Simulation summary

## beta-LiAl in Fd-3m, at 5 GPa
rSCAN results
electronic density of states near the Fermi level (within about 0.2 eV): 0.130 states/eV per atom

## GaAlSeO6 in P-421m, No. 113
DFT-PBE results
volume per atom: 9.6 A^3/atom

## Rb2Sb2Co2O7 in C2/m, No. 12
PBE+U results
volume per atom: 20.0 A^3/atom

## BaTiO3 in P63/mmc
SevenNet-0 (machine-learned potential) results
formation energy per atom: -3.00 eV/atom
experiment: BaTiO3 (P4mm): formation enthalpy -1660 kJ/mol (298 K, Barin's thermochemical tables)

## Fe2PdPt3Ni2 in Pmmm, No. 47
optB88-vdW results
net magnetization: 1.13 μB/atom

## BaCaTi2O6 in P4/mmm, No. 123, -0.8% uniaxial strain along [110]
DFT-PBE results
electron band mass: 0.59 mₑ

## Ge2Sc2Te5 in P-3m1
optB88-vdW results
electron band mass: 0.53 mₑ

## PdNi3Ge4 in Pm, No. 6, at 4.5 GPa
DFT-PBE results
calculated bandgap energy: 0.00 eV

## Ag3Cd in Pnnm, No. 58, -1% biaxial strain in the (100) plane
DFT-PBEsol results
d_max from Ag to its first coordination shell: 2.913 angstrom
strain perpendicular to the (100) plane: 1.073 %

## W3NbSe5Te3 in P3m1, No. 156
rev-vdW-DF2 results
remark: doubtful
electronic density of states near the Fermi level (within about 0.4 eV): 0.298 states/eV per atom

## H2SnMoO6 in R-3, No. 148
DFT-PBE results
calculated lowest direct band-gap energy E_dir: 1.920 eV

## Hf2ZrTiO8 in I-42m, No. 121, +1% uniaxial strain along [110]
PET-OMAD-S (machine-learned potential) results
volume per atom: 10.8 A^3/atom

## ordered Ta0.5Nb0.5Co3 in P4/mmm, No. 123
DFT (LDA) results
remark: without LO-TO splitting
highest phonon wavenumber at q = 0 (without LO–TO splitting): 277 cm^-1

## ordered Al0.75In0.25Sb in P-43m, No. 215
GW (G0W0@PBE) results
calculated lowest direct band-gap energy E_dir: 1.362 eV

## Cu2InAlO4 in P-3m1, No. 164
DFT (LDA) results
formation energy per atom: -1.70 eV/atom

## GeCSi6 in Pm, No. 6, -4.5% biaxial strain in the (001) plane
DFT-PBE results
d_max from Ge to its first coordination shell: 2.073 angstrom
strain perpendicular to the (001) plane: 3.340 %

## AlF3 in Pm-3m, +1% biaxial strain in the (001) plane
WC results
volume per atom: 12.1 A^3/atom
experiment: unstrained AlF3 (R-3c): volume 10.90 Å³/atom (diffraction)

## ordered In0.25Ga0.75N in Cm, No. 8, +0.5% biaxial strain in the (100) plane
DFT-PBE results
volume per atom: 12.9 A^3/atom

## Cd4Pb2S5Te in P3m1, No. 156
DFT-r2SCAN results
remark: doubtful: it includes the strain energy of another functional's geometry
formation energy per atom: -0.61 eV/atom

## ordered W0.75Mo0.25N in Pmm2, No. 25, +0.8% biaxial strain in the (100) plane
DFT-PBE results
volume per atom: 10.5 A^3/atom

## WTi2VS8 in Cmm2, No. 35, +2.4% biaxial strain in the (001) plane
DFT-PBEsol results
volume per atom: 18.7 A^3/atom

## AuSn2 in Fm-3m
MACE-MPA-0 (machine-learned potential) results
volume per atom: 26.2 A^3/atom
experiment: AuSn2 (Pbca): volume 23.72 Å³/atom (diffraction)

## Ca2Mn2N in P4/mmm, +0.5% biaxial strain in the (001) plane
DFT-PBE results
net magnetization: 0.00 μB/atom

## FeTaS2Te2 in P-6m2, No. 187
SCAN results
net magnetization: 0.45 μB/atom